Calculated properties

Calculations on a free-standing 2D crystal of VZrSe4 (under an in-plane biaxial strain of +1.2%) with revPBE yield a magnetic moment per atom of 0.19 μ_B/atom.

With revTPSS, we obtain for WGeSi [I4mm] (under +1.12% shear between [100] and [001]) a DOS near EF (about ±0.2 eV) of 0.147 states/eV per atom.

With PET-OMat-S (machine-learned potential), we obtain for TiAgAl2 [P4/mmm] a heat of formation of -0.30 eV/atom.

Calculations on ScNi3 [Pm-3m] with DFT-PBEsol yield a Debye temperature ΘD from the average sound velocity of 468.0 K.

Calculations on zinc-blende SiGe with DFT-PBEsol yield a Voigt-Reuss-Hill Poisson ratio ν_VRH of 0.213, a theoretical Vickers hardness (Hv, empirical model) of 8.681 GPa, a polycrystalline longitudinal elastic wave velocity vl of 6.329 km s⁻¹, a vt (polycrystal) of 3.822 km s⁻¹ and a Debye temperature ΘD from the average sound velocity of 454.2 K.

Calculations on TiMnGa2 [Cmmm] with DFT-PBEsol yield a volume per atom of 14.0 A^3/atom.

As measured, Ta (Im-3m) has a bulk modulus of 205.7 GPa (isothermal, piston-cylinder compression). Calculations on Ta [Im-3m] with DFT (LDA) yield a bulk modulus B0 of 223 GPa.

Calculations on TaMo5 [Cmmm] (ε_biax = +1% in the (001) plane) with vdW-DF-cx (remark: doubtful: the average over energy may be far from the value at the Fermi level itself, and can even change the other way) yield a DOS near EF (about ±0.2 eV) of 0.544 states/eV per atom.

With MACE-MPA-0+D3(BJ) (machine-learned potential), we obtain for ScAlN2 [P3m1] a volume per atom of 12.1 A^3/atom.

In the lab, WS2 (P63/mmc) shows a highest zone-centre phonon of 438 cm⁻¹ (at 300 K, by infrared reflectance, on a pressed pellet). Calculations on tungstenite (tungsten disulfide) [P63/mmc] (ε_biax = +3% in the (0001) plane) with GFN1-xTB (tight binding) (remark: without LO-TO splitting) yield a highest-frequency Γ mode without LO–TO splitting of 431 cm^-1.

With MACE-MPA-0 (machine-learned potential), we obtain for Al2PAs [Pmn21] a volume per atom of 21.9 A^3/atom.

Calculations on Hg7S6Se [R3m] with SevenNet-l3i5 (machine-learned potential) yield a lowest optical phonon frequency at Γ (imaginary shown as negative) of 14.79 cm^-1.